First-principles data

Calculations on CuAlF4 in P-43m, no. 215 (under an applied pressure of 6 GPa) with r2SCAN yield a lattice parameter a of 4.223 Å, a theoretical density of 3.670 g cm⁻³, a ⟨dNN⟩ of 1.720 Å, a shortest Al–neighbor distance in the first coordination shell of 1.666 Å, a d_max from Al to its first coordination shell of 1.666 Å and a ΔV/V0 of -7.302 %.
Calculations on Hf3Co2Ni2Si5 in Pmm2, no. 25 (under an applied pressure of 8 GPa) with r2SCAN yield a lattice parameter a of 3.903 Å, a unit-cell parameter b of 7.923 Å, a lattice parameter c of 5.633 Å, a theoretical density of 8.686 g cm⁻³, a ⟨dNN⟩ of 2.343 Å and a shortest Si–neighbor distance in the first coordination shell of 2.263 Å.
Calculations on NbCu3Al in Cmcm, no. 63 (uniaxial [001] strain of -0.75%) with r2SCAN yield a lattice parameter a of 4.144 Å, a unit-cell parameter b of 15.70 Å, a lattice parameter c of 4.128 Å, a theoretical density of 7.679 g cm⁻³, a ⟨dNN⟩ of 2.559 Å and a shortest Nb–neighbor distance in the first coordination shell of 2.627 Å.
With r2SCAN+rVV10, we obtain for 2H-WTe2 in P63/mmc (+1.5% uniaxial strain along [11-20]) a lattice parameter a of 3.551 Å, a lattice parameter c of 14.20 Å, a theoretical density of 9.320 g cm⁻³, a ⟨dNN⟩ of 2.723 Å, a shortest Te–neighbor distance in the first coordination shell of 2.723 Å and a d_max from Te to its first coordination shell of 2.734 Å. In the lab, unstrained WTe2 (Pmn21) shows a density of 9.43 g/cm³.
Calculations on scheelite-type ZrGeO4 with r2SCAN yield a lattice parameter a of 4.879 Å, a lattice parameter c of 10.59 Å, a theoretical density of 6.004 g cm⁻³, a ⟨dNN⟩ of 1.837 Å, a shortest Zr–neighbor distance in the first coordination shell of 2.145 Å and a d_max from Zr to its first coordination shell of 2.275 Å. As measured, it has a = 4.87, c = 10.57 Å (scheelite type).
Calculations on Au4Zn2Al in I4/mmm with r2SCAN yield a lattice parameter a of 6.008 Å, a lattice parameter c of 6.621 Å, a theoretical density of 13.14 g cm⁻³, a ⟨dNN⟩ of 2.693 Å, a shortest Zn–neighbor distance in the first coordination shell of 2.693 Å and a d_max from Zn to its first coordination shell of 2.693 Å.
With HSE06+D3, we obtain for NO2 in P-1 a lattice parameter a of 4.054 Å, a unit-cell parameter b of 4.033 Å, a lattice parameter c of 5.216 Å, a theoretical density of 1.886 g cm⁻³, a ⟨dNN⟩ of 1.189 Å and a shortest O–neighbor distance in the first coordination shell of 1.188 Å. Measurements on NO2 (solid, Im-3) find a density of 1.979 g/cm³ (78 K).
Calculations on Zn2Ni12CuAg in Cmmm, no. 65 (-2.25% (001) biaxial strain) with PBEsol yield a lattice parameter a of 6.838 Å, a unit-cell parameter b of 9.877 Å, a lattice parameter c of 5.140 Å, a theoretical density of 9.630 g cm⁻³, a ⟨dNN⟩ of 2.404 Å and a shortest Ni–neighbor distance in the first coordination shell of 2.372 Å.
With r2SCAN, we obtain for BaNi3 in R-3m, no. 166 (+3% (0001) biaxial strain) a lattice parameter a of 4.208 Å, a lattice parameter c of 15.77 Å, a theoretical density of 6.454 g cm⁻³, a ⟨dNN⟩ of 2.533 Å, a shortest Ni–neighbor distance in the first coordination shell of 2.437 Å and a d_max from Ni to its first coordination shell of 2.460 Å.
Calculations on SO2 in Aea2, no. 41 (uniaxial [010] strain of -1%) with HSE06+D3 yield a lattice parameter a of 6.121 Å, a unit-cell parameter b of 5.895 Å, a lattice parameter c of 6.290 Å, a theoretical density of 1.874 g cm⁻³, a ⟨dNN⟩ of 1.423 Å and a shortest S–neighbor distance in the first coordination shell of 1.423 Å. In the lab, SO2 (Aea2) shows a = 6.07, b = 5.94, c = 6.14 Å (143 K, diffraction, on the paper's own axes). In the lab, unstrained SO2 (phase not stated) shows a density of 1.928 g/cm³ (82 K).
With PBEsol, we obtain for MnFe4Pt3 in Pm, no. 6 a lattice parameter a of 2.653 Å, a unit-cell parameter b of 8.472 Å, a lattice parameter c of 4.492 Å, a theoretical density of 14.20 g cm⁻³, a ⟨dNN⟩ of 2.504 Å and a β (conventional cell) of 90.19 deg.
Calculations on Mg2PdAu3Zn10 in Cm, no. 8 with r2SCAN yield a lattice parameter a of 10.32 Å, a unit-cell parameter b of 8.550 Å, a lattice parameter c of 5.981 Å, a theoretical density of 9.194 g cm⁻³, a ⟨dNN⟩ of 2.630 Å and a β (conventional cell) of 106.7 deg.
With PBEsol, we obtain for WMoCo8Al2 in P3m1, no. 156 a lattice parameter a of 4.618 Å, a lattice parameter c of 7.467 Å, a theoretical density of 9.696 g cm⁻³ and a ⟨dNN⟩ of 2.401 Å.
With HSE06, we obtain for Ca2TiO4 in P4122, no. 91 (uniaxial [001] strain of +1.5%) a lattice parameter a of 6.531 Å, a lattice parameter c of 8.934 Å, a theoretical density of 3.347 g cm⁻³, a ⟨dNN⟩ of 2.035 Å, a shortest Ca–neighbor distance in the first coordination shell of 2.228 Å and a d_max from Ca to its first coordination shell of 2.373 Å.
With r2SCAN, we obtain for PtNi2Sn4 in R-3m, no. 166 a lattice parameter a of 4.161 Å, a lattice parameter c of 26.81 Å, a theoretical density of 9.754 g cm⁻³ and a ⟨dNN⟩ of 2.629 Å.
Calculations on CBr4 in C2/c, no. 15 (under an applied pressure of 8 GPa) with HSE06+D3 yield a lattice parameter a of 10.28 Å, a unit-cell parameter b of 4.891 Å, a lattice parameter c of 9.639 Å, a theoretical density of 5.130 g cm⁻³, a ⟨dNN⟩ of 1.911 Å and an average first-shell bond length around the Br site of 1.912 Å.
Calculations on Ir3Cd7 in Im-3m, no. 229 (-1.5% (111) biaxial strain) with r2SCAN yield a lattice parameter a of 9.411 Å, a theoretical density of 10.87 g cm⁻³, a ⟨dNN⟩ of 2.741 Å, a shortest Ir–neighbor distance in the first coordination shell of 2.709 Å, a d_max from Ir to its first coordination shell of 2.824 Å and a perpendicular strain ε⊥ along the (111) normal of 2.009 %.
With PBEsol, we obtain for Co2Pt5Ni3 in C2/m, no. 12 (-0.8% (001) biaxial strain) a lattice parameter a of 8.080 Å, a unit-cell parameter b of 3.750 Å, a lattice parameter c of 8.436 Å, a theoretical density of 16.50 g cm⁻³, a ⟨dNN⟩ of 2.589 Å and a shortest Pt–neighbor distance in the first coordination shell of 2.587 Å.
With PBEsol, we obtain for MnCoZn2 in I4/mmm, no. 139 a lattice parameter a of 3.637 Å, a lattice parameter c of 7.406 Å, a theoretical density of 8.292 g cm⁻³, a ⟨dNN⟩ of 2.572 Å, a shortest Mn–neighbor distance in the first coordination shell of 2.572 Å and a d_max from Mn to its first coordination shell of 2.595 Å.
With HSE06, we obtain for Tl2ZnF4 in I4/mmm, no. 139 (+1% (001) biaxial strain) a lattice parameter a of 4.191 Å, a lattice parameter c of 14.08 Å, a theoretical density of 7.388 g cm⁻³, a ⟨dNN⟩ of 2.294 Å, a shortest Tl–neighbor distance in the first coordination shell of 2.938 Å and a d_max from Tl to its first coordination shell of 2.984 Å. As measured, unstrained Tl2ZnF4 (K2NiF4 type, I4/mmm) has a = 4.105, c = 14.1 Å.
Calculations on HfPd in P4/nmm, no. 129 (-1.5% (110) biaxial strain) with r2SCAN yield a lattice parameter a of 3.395 Å, a lattice parameter c of 6.184 Å, a theoretical density of 13.28 g cm⁻³, a ⟨dNN⟩ of 2.709 Å, a shortest Hf–neighbor distance in the first coordination shell of 2.709 Å and a d_max from Hf to its first coordination shell of 3.395 Å.
Calculations on C6H8N2O2 in P21/c, no. 14 with HSE06+D3 yield a lattice parameter a of 4.126 Å, a unit-cell parameter b of 8.887 Å, a lattice parameter c of 8.702 Å, a theoretical density of 1.496 g cm⁻³, a ⟨dNN⟩ of 1.162 Å and a β (conventional cell) of 102.9 deg. Measurements on it find a = 3.997, b = 8.918, c = 8.925 Å (single crystal, 173 K, single-crystal X-ray diffraction, on the paper's own axes).
Calculations on Bi2OS2 in P4/nmm, no. 129 with HSE06+D3 yield a lattice parameter a of 3.930 Å, a lattice parameter c of 13.97 Å, a theoretical density of 7.668 g cm⁻³, a ⟨dNN⟩ of 2.488 Å, a shortest O–neighbor distance in the first coordination shell of 2.327 Å and a d_max from O to its first coordination shell of 2.327 Å. In experiments on Bi2OS2 (P4/nmm), a = 3.961, c = 13.802 Å (tetragonal layered, CeOBiS2 type, 300 K, synchrotron powder XRD).
Calculations on Al4N2AsSb in P3m1, no. 156 (under an applied pressure of 5 GPa) with PBEsol yield a lattice parameter a of 3.101 Å, a lattice parameter c of 14.43 Å, a theoretical density of 4.597 g cm⁻³, a ⟨dNN⟩ of 2.146 Å, a shortest N–neighbor distance in the first coordination shell of 1.868 Å and a d_max from N to its first coordination shell of 1.937 Å.